Calculated properties

Formula	Space group	System	Method	Remark	Result	lab value
Li1 Mn4 O8	R$\bar{3}$m, rhombohedral	-1% uniaxial strain along [0001]	DFT (PBEsol)	doubtful	N(E) within ~0.4 eV of E$_{F}$ 0.311 states/eV per atom; degree of spin polarisation around E$_{F}$ -98.74 %	-
Mg1 O4 Zn3	P3m1, trigonal	-1.6% biaxial strain in the (0001) plane	PET-OMat-S (machine-learned potential)	-	cell volume per atom 12.1 Å³/atom	-
Hg1 Te1	P3$_{2}$21, trigonal	+0.5% biaxial strain in the (0001) plane	GW (G₀W₀@PBE)	-	calculated E$_{g}$ (direct) 1.303 eV	unstrained Hg1 Te1 (F-43m): band gap 0 eV (a semimetal, at an unstated temperature)
HfTi3O8	C2/m	+3% uniaxial strain along [010], other dimensions held	DFT (PBEsol)	doubtful	m$_{e}$* 0.92 m_e	-
Al1 As3 In2	I$\bar{4}$m2, tetragonal	-3% uniaxial strain along [110]	MACE-MPA-0 (machine-learned potential)	without LO-TO splitting	top zone-centre optical mode 324 1/cm	-
CdI2-type PdTe$_{2}$	-	at 6 GPa	DFT (PBEsol)	-	cell volume per atom 22.7 Å³/atom	PdTe2 (P-3m1) at ambient pressure: volume 23.90 Å³/atom (113 K, diffraction)
Cu1 F1 In1 N1	P3m1, trigonal	-	DFT (PBEsol)	-	cell volume per atom 15.2 Å³/atom	-
Ge1 S1 Se1	P3m1, trigonal	-	PBE+D3(BJ)	doubtful	elastic stiffness constant C$_{11}$ 100.4 GPa	-
Al5 B1 N5 P1	P3m1, trigonal	-	PET-OMAD-S (machine-learned potential)	-	elastic stiffness constant C$_{44}$ 89.72 GPa; Poisson's ratio (Hill) 0.244; longitudinal sound velocity v$_{l}$ (polycrystalline) 10.15 km/s; isotropic aggregate V$_{S}$ 5.904 km/s; elastic-constant Debye temperature T$_{D}$ 883.1 K	-
In1 Nb1 O2 S2	P2$_{1}$, monoclinic	+1.6% biaxial strain in the (001) plane	DFT (PBEsol)	-	lattice parameter a 5.840 angstrom; cell length b 5.776 angstrom; c-axis lattice parameter 5.768 angstrom; density ρ 5.218 g/cm³; average nearest-neighbor distance 2.170 angstrom; shortest S–neighbor distance in the first coordination shell 2.546 angstrom	-
Nb1 Ni1 Si2	Pmmm, orthorhombic	-	DFT-LDA	doubtful: it includes the strain energy of another functional's geometry	enthalpy of formation -0.42 eV atom⁻¹	-
B2 MgY	Pm$\bar{3}$m, cubic	started as CsCl type	DFT (PBEsol)	-	Poisson's ratio (Hill) 0.292	-